Computed values

The (010) surface of Zn3OH2(OH)2 (space group Imm2) was studied in DFT (r2SCAN), where its ionisation energy equals 6.85 eV.
BaSi4O9 (space group C2/m) was studied in DFT (r2SCAN), where its self-trapping energy E_ST for electrons equals 0.08 eV and its self-trapped electron level depth equals 3.34 eV.
Within DFT (r2SCAN), CsBaSr2Ge4 (space group Pmmn) is found to have a K_0 of 25 GPa.
TlIn(BO3)2 (space group R-3) was studied in DD-r²SCANH with spin-orbit coupling, where its theoretical band gap E_g equals 4.44 eV.
Within r²SCAN+rVV10, Cs2TiO3 (100) (space group Cmcm) is found to have an E_surf of 0.26 J/m².
Within r²SCAN+rVV10, TlYS2 (space group R-3m) is found to have an E_form of -1.74 eV per atom.
Ca12Ga8Al3Si12AsN36 (101) (space group P1) was studied in DFT (r2SCAN), where its E_surf equals 1.78 J/m².
Within HSE06+D3, Ca3Cd7(OH)10Cl10 (space group P21/m) is found to have a theoretical minimum direct band gap of 4.83 eV, a theoretical SOC-corrected band gap of 4.83 eV, a volumetric mass density of 3.81 g cm⁻³ and a ΔE vs. competing phases of 11 meV per atom.
CuBS2 (001) (space group P21/c) was studied in r²SCAN+rVV10, where its ionisation energy equals 5.22 eV.
CsSrBr3 (space group Pnma) was studied in PBEsol ΔSCF, scaled to measurement, where its estimated energy of the first Ce³⁺ 4f–5d absorption band equals 3.70 eV.
RhBi2 (100) (space group P21/c) was studied in DFT (r2SCAN), where its work function equals 4.41 eV.
Within r²SCAN+rVV10, Er2NiRhAs2 (space group P-6m2) is found to have an E_form of -1.18 eV per atom.
CsRbSc2Hf6N10 (space group Pm) was studied in DFT (r2SCAN), where its volumetric mass density equals 9.36 g cm⁻³, its ΔE vs. competing phases equals 43 meV per atom, its crystal binding energy relative to isolated atoms equals 6.51 eV per atom and its N(E_F) equals 0.12 per eV per atom.
Within r²SCAN+rVV10, LaI2Cl (space group Cmcm) is found to have a shear modulus G of 10 GPa and an E of 25 GPa.
Within DFT (r2SCAN), ThHf2N2 (space group R-3m) is found to have a shear modulus G of 108 GPa and an E of 268 GPa.
Within DFT (r2SCAN), Ba8As3Te3 (space group R3) is found to have a theoretical band gap E_g of 0.00 eV.
Rb15Sc7Ir8O30 (space group C2/m) was studied in hybrid DFT (HSE06), where its E_form equals -1.77 eV per atom.
SrLa4NiS4 (space group Cmcm) was studied in DFT (PBEsol), where its net magnetic moment μ equals 0.00 Bohr magnetons per atom.
Within DFT (r2SCAN), Ba2Bi2O5 (space group P21/c) is found to have a volumetric mass density of 7.56 g cm⁻³, a ΔE vs. competing phases of -21 meV per atom and a crystal binding energy relative to isolated atoms of 4.63 eV per atom.
The (210) surface of EuB2O4 (space group Pccn) was studied in DFT (r2SCAN), where its E_surf equals 0.63 J/m².
Within DFT (r2SCAN), Ba4MnIr4Cu (space group P2/m) is found to have a maximum on-site magnetic moment of 3.76 μB, a μ_0M of 0.00 T, a Fermi-level spin polarization magnitude of 0.00 % and an E(lowest non-FM order) − E(FM) of -31 meV per magnetic atom.
Within hybrid DFT (HSE06), Ba9Bi2Te6 (space group P21/c) is found to have a theoretical minimum direct band gap of 1.22 eV.
AlSi3AsSe6 (10-17) (space group R3m) was studied in r²SCAN+rVV10 (remark: may be polar), where its E_surf equals 0.36 J/m².
Within DFT-LDA, NaAuIn3Pb (space group Cmcm) (compare: mixture) is found to have a theoretical E_g (LDA) of 0.00 eV.